[r²SCAN+SOC] TiMoCN [P31m], at the lattice parameters of HfMoCN: calculated energy gap = 0.00 eV
[DFT (r2SCAN)] B2PSb [P-4m2], at the lattice parameters of B2PAs: calculated minimum direct band gap = 0.817 eV
[PET-MAD-S 1.6 (machine-learned potential)] AuGaTe2 [I-42d]: mean atomic volume = 30.0 Å^3/atom
[DFT (r2SCAN)] LaRhNiGa2 [I-4m2]: calculated energy gap = 0.00 eV
[hybrid DFT (HSE06)] InAl3P3Sb [P3m1]: mean atomic volume = 23.8 Å^3/atom
[DFT (r2SCAN)] Gd2Si2O7 [C2/m], (100) in-plane biaxial strain of -0.75%: lowest zone-center optical phonon frequency (negative if imaginary) = 73.87 cm⁻¹
[Stillinger-Weber (force field)] Cd2Hg2SSe2Te [C2]: arithmetic mean of the Voigt and Reuss shear moduli = 23.69 GPa, E_VRH = 61.76 GPa, maximum phonon frequency at Γ (simulation cell) = 338.5 cm⁻¹, mixing energy relative to Cd4SSe2Te and Hg4SSe2Te in the I-42m structure = -0.385 meV per atom, VRH Poisson's ratio = 0.304, longitudinal sound velocity v_l (polycrystalline) = 3.497 km/s
[HISS+SOC] LaAgOS [Cmme]: calculated minimum direct band gap = 3.159 eV
[MACE-MPA-0 (machine-learned potential)] Cd2BeSSe2 [P3m1]: mean atomic volume = 24.3 Å^3/atom
[DFT (r2SCAN)] IrCo2AlGa2 [I4mm]: formation enthalpy = -0.42 eV/atom
[SevenNet-0 (machine-learned potential)] Ti2PdAl8 [P4/mmm]: C44 = 25.38 GPa, VRH Poisson's ratio = 0.400, longitudinal sound velocity v_l (polycrystalline) = 5.827 km/s, v_t (polycrystal) = 2.384 km/s, θ_D from the mean sound velocity = 317.2 K
[DFT-PBEsol] Y5Sc3O4 [C2]: density of states within about 0.4 eV of the Fermi energy = 0.722 states/eV per atom, arithmetic mean of the Voigt and Reuss shear moduli = 55.80 GPa, E_VRH = 140.6 GPa, maximum phonon frequency at Γ (simulation cell) = 454.7 cm⁻¹, mixing energy relative to Sc2O and Y2O in the I41/amd structure = 44.96 meV per atom, VRH Poisson's ratio = 0.260
[DFT-PBEsol] YPt4Ag [F-43m]: directionally averaged bare plasma frequency = 4.932 eV, bulk resistivity × MFP, directional mean = 10.37 10⁻¹⁶ Ω m², VRH Poisson's ratio = 0.309, longitudinal sound velocity v_l (polycrystalline) = 4.438 km/s, v_t (polycrystal) = 2.335 km/s, θ_D from the mean sound velocity = 300.0 K
[hybrid DFT (HSE06)] ScVO4 [P2/c]: calculated minimum direct band gap = 3.619 eV; vs expt.: ScVO4 (I41/amd): optical gap = 3.49 eV (77 K, lowest band of the luminescence excitation spectrum)
[OFR2] BeZnS2 [P-4m2]: directionally averaged hole effective mass (harmonic mean) = 0.459 m_e
[SevenNet-0 (machine-learned potential)] MoRu4Al3 [P4/mmm] (remark: without LO-TO splitting): maximum zone-center phonon frequency (no LO-TO splitting) = 355 cm⁻¹
[DFT (r2SCAN)] Lu2S3 [R-3]: lowest zone-center optical phonon frequency (negative if imaginary) = 71.58 cm⁻¹, mean high-frequency relative permittivity = 5.492, direction-averaged n(0) = 2.344, birefringence Δn (n_e − n_o) = -0.123
[DFT (r2SCAN)] SrYAl4 [F-43m]: mean atomic volume = 21.6 Å^3/atom
[DFT-PBEsol] TiTaNbAl9 [Fmm2]: bulk modulus B = 128 GPa
[optPBE-vdW] La3AuGa2 [P4/mmm], (001) in-plane biaxial strain of -2.25%: mean atomic volume = 27.0 Å^3/atom
[MACE-MPA-0 (machine-learned potential)] CaYCuAg [F-43m]: formation enthalpy = -0.21 eV/atom
[DFT (r2SCAN)] CuMo5 [Cmmm], at the lattice parameters of TiMo5: density of states within about 0.2 eV of the Fermi energy = 1.105 states/eV per atom
[DFT-PBEsol] scheelite-type SrMoO4 [I41/a]: static k value = 9.8; vs expt.: static permittivity = 9.49 (ceramic, microwave frequency)
[rMS-RPBEl] MgZnO2 [P4/nmm]: mean atomic volume = 9.9 Å^3/atom
[revTPSS] IrGa2 [Fm-3m]: density of states within about 0.2 eV of the Fermi energy = 0.431 states/eV per atom, average Fermi velocity = 8.700 10⁵ m/s
[hybrid DFT (HSE06)] Ta2NbRu [Fm-3m]: density of states within about 0.2 eV of the Fermi energy = 0.550 states/eV per atom, average Fermi velocity = 5.275 10⁵ m/s
[DFT (r2SCAN)] SrCuO6I [P312], +1.5% axial strain in the [1-100] direction (remark: doubtful: two programs disagree under PBEsol): energy difference ΔE with respect to the unstrained lattice = 1.341 meV per atom, axial stress under uniaxial loading (tensile positive) = 2.110 GPa
[HSE06+BSE] CsRbSrSe2O8 [R3m]: exciton binding energy (lowest direct state) = 1.913 eV, refractive index at λ = 589 nm from the Bethe–Salpeter equation = 1.738
[hybrid DFT (HSE06)] Zr2SiGeTeSe [Pmm2]: mixing energy relative to Zr2Si2TeSe and Zr2Ge2TeSe in the P4mm structure = 4.066 meV per atom
[hybrid DFT (HSE06)] CsKNaSb [P-3m1]: mean atomic volume = 42.2 Å^3/atom
[r²SCAN+SOC] Ga2Se2Te [I41md], +0.5% axial strain in the [001] direction: mean atomic volume = 29.3 Å^3/atom; vs expt.: unstrained Ga2Se2Te (I41md): volume = 28.26 Å³/atom (diffraction)
[WC] Y2PdTe [R-3m]: density of states within about 0.2 eV of the Fermi energy = 0.647 states/eV per atom, average Fermi velocity = 3.299 10⁵ m/s